{"compound": "LiBaSb", "space_group": "P4/nmm, No. 129", "system": "(001) slab", "method": "DFT-r2SCAN", "specific surface energy [J/m2]": 0.34}
{"compound": "Al48HfGe11O96", "space_group": "C2/m, No. 12", "method": "DFT-HSE06", "calculated Eg (with SOC) [eV]": 5.87}
{"compound": "Fe2Al13", "space_group": "P-1, No. 2", "method": "DFT-r2SCAN", "shear modulus G [GPa]": 57, "Young's modulus E [GPa]": 144}
{"compound": "Tb4Ru3Cu", "space_group": "P4/mmm, No. 123", "method": "DFT-r2SCAN", "density ρ [g/cm^3]": 10.54, "E_hull (compound itself excluded from the hull) [meV/atom]": -13, "DOS at the Fermi level [per eV per atom]": 0.38}
{"compound": "Ta4GeB", "space_group": "P4/mcc, No. 124", "system": "(001) slab", "method": "DFT-r2SCAN", "specific surface energy [J/m2]": 2.68}
{"compound": "NaAgO", "space_group": "I4/mmm, No. 139", "method": "DFT-r2SCAN", "average volume per atom [A^3/atom]": 17.0, "measured": "volume 17.43 Å³/atom (diffraction)"}
{"compound": "Sr3La4O9", "space_group": "R3", "method": "DFT-HSE06", "magnetic moment [Bohr magnetons per atom]": 0.00}
{"compound": "Ga3VO7", "space_group": "R3m", "system": "ion: Li, by: interstitial, directions: 1", "method": "HSE06 (on a learned potential's structures, which DFT didn't relax again where its forces were small, with any size correction from that potential's own relaxations, and in HSE06's lattice)", "lithium interstitial migration energy along the most favorable pathway (HSE06) [eV]": 0.389}
{"compound": "CuHg2AlS4", "space_group": "I-42m, No. 121", "method": "DFT-r2SCAN", "calculated Eg [eV]": 0.55}
{"compound": "PbZrO4", "space_group": "P2/c, No. 13", "system": "(100) slab", "method": "DFT-r2SCAN", "specific surface energy [J/m2]": 1.37}
{"compound": "rhombohedral Bi2Te3", "system": "without spin polarization", "method": "r2SCAN+rVV10", "density ρ [g/cm^3]": 7.59, "E_coh [eV per atom]": 2.79, "measured": "Bi2Te3 (R-3m): cohesive energy 2.34 eV per atom (heats of formation); Bi2Te3 (tetradymite, R-3m): density 7.7 g/cm³"}
{"compound": "AgSn2Se3", "space_group": "C2/m, No. 12", "system": "(130) slab", "method": "r2SCAN+rVV10", "specific surface energy [J/m2]": 0.44}
{"compound": "Mn2Pd3", "space_group": "Cmmm, No. 65", "method": "DFT-r2SCAN", "heat of formation [eV per atom]": -0.48}
{"compound": "La5AgTe4", "space_group": "Immm", "method": "r2SCAN+rVV10", "magnetic moment [Bohr magnetons per atom]": 0.00}
{"compound": "BaNb2O3(PO4)2", "space_group": "R-3m, No. 166", "method": "DFT-HSE06", "calculated Eg [eV]": 3.51, "measured": "band gap 3.55 eV (powder, UV/Vis spectroscopy)"}
{"compound": "Ag16In8Al8TeSe31", "space_group": "P1, No. 1", "method": "HSEsol", "magnetic moment [Bohr magnetons per atom]": 0.00}